Computed values

r2SCAN run on Cd2ZnTe3 (cadmium zinc telluride) (space group Imm2, orthorhombic), ε_biax = -3% in the (010) plane (remark: without LO-TO splitting) finished: highest zone-center phonon frequency = 177 cm⁻¹
PBEsol run on intermetallic Co3NiCu3In (space group P-6m2, hexagonal) finished: volume = 12.0 Å³ per atom
LAK run on MoSSe, nanosheet, +6% equibiaxial in-plane strain (remark: doubtful) finished: ionization potential = 5.38 eV
PBE+D3(BJ) run on WMoS2Se2 (space group P-6m2, hexagonal), ε_biax = +3% in the (0001) plane (remark: doubtful: the gap is so narrow that the bands may be crossed or inverted) finished: computed band gap = 0.07 eV [measured: WMoS2Se2 (alloy, P63/mmc): optical gap 1.74 eV (nanostructure, UV-Vis absorbance)]
PBEsol run on MgZnO2 (space group P3m1), P3m1 order with 33% unlike pairs finished: formation energy = -2.08 eV per atom
LDA run on MgZnF4 (magnesium zinc fluoride) (space group I41/amd, tetragonal) finished: volume = 9.8 Å³ per atom
LDA run on Pb3CGe2 (space group I-4m2, tetragonal) finished: lowest optical phonon at the zone centre (negative if imaginary) = 25.07 cm⁻¹
PBE run on intermetallic TiNbCo4 (space group F-43m, cubic) (remark: doubtful) finished: net magnetic moment = 0.00 μB per atom
EAM (force field) run on intermetallic Ni2Cu3Al2 (space group R3m, rhombohedral) (remark: doubtful: it relaxed to a cell whose proportions differ from the given one's by over 8%) finished: bulk modulus = 72 GPa
PBEsol run on Ba2ZrTiO6 (barium zirconium titanium oxide) (space group P4/mmm, tetragonal), -1.5% strain along [001], no Poisson relaxation finished: computed band gap = 1.88 eV [measured: unstrained Ba2ZrTiO6 (alloy, Pm-3m): band gap 3.3 eV (diffuse reflectance)]
PBE run on intermetallic TiV2Au5 (space group Ibam, orthorhombic) finished: largest spin moment on one atom = 2.140 μB
r2SCAN run on In2TeS (space group Fmmm, orthorhombic), ε_biax = +2% in the (010) plane finished: lattice constant a = 7.125 Å, lattice constant b = 11.59 Å, lattice constant c = 12.01 Å, density = 5.216 g/cm³, mean distance to the nearest neighbour = 2.854 Å, shortest distance from Te to its first shell of neighbours = 2.829 Å